{"formula": "trigonal MgZn2S3", "sg": "P3m1, #156", "xc": "PBE0", "calculated electronic band gap [eV]": 4.15}
{"formula": "beta-NaFeO2-type MgSiN2", "measured": "band gap 5.6 eV (wurtzite-type superstructure, orthorhombic, powder, X-ray absorption and emission spectroscopy)", "xc": "DFT (PBE)", "calculated electronic band gap [eV]": 4.16}
{"formula": "trigonal ordered MoS1.5Te0.5", "sg": "P3m1, #156", "case": "+1.5% uniaxial strain along [0001]", "xc": "B3LYP", "calculated electronic band gap [eV]": 1.18}
{"formula": "Sn4ZnSe5", "sg": "I4/mmm", "xc": "DFT (r2SCAN)", "calculated electronic band gap [eV]": 0.00}